Calculated properties

* HgCd7S6Se2 (P3m1): Stillinger-Weber (force field) average volume per atom 25.6 Å³ per atom
* VLiPO (Pmma, No. 51): r²SCAN average volume per atom 13.3 Å³ per atom
* PbCaTe2 (P4/mmm, No. 123): vdW-DF-cx average volume per atom 33.2 Å³ per atom
* CoBaO2 (P4/nmm, No. 129): rigid-ion Morse (force field) (remark: not the ground state) average volume per atom 15.2 Å³ per atom [experiment: CoBaO2 (P3121): volume = 16.62 Å³/atom (diffraction)]
* Cd12Gd3Ca (P-6m2, No. 187): GGA-PBEsol average volume per atom 23.0 Å³ per atom
* Ni2Cu3 (P-3m1): MACE-MPA-0 (machine-learned potential) average volume per atom 13.1 Å³ per atom
* In5PBi4 (I-4, No. 82), 3 GPa: r²SCAN average volume per atom 33.3 Å³ per atom
* MgNa2C2O6 (R-3, No. 148): r²SCAN average volume per atom 10.3 Å³ per atom [experiment: volume = 10.52 Å³/atom (diffraction)]